Computed values

Experiment gives Fe3Ga (Fm-3m) an ordered moment of 2.18 μB (for Fe, 298 K, site D). When D03 Fe3Ga (Fm-3m) is calculated with PBE0, the spin moment of Fe is 3.26 μB.
Measurements on FeAl (Pm-3m) find an ordered moment of 0 μB (for Fe). We ran revPBE on FeAl (Pm-3m) and found that its spin moment of Fe is 1.24 μB.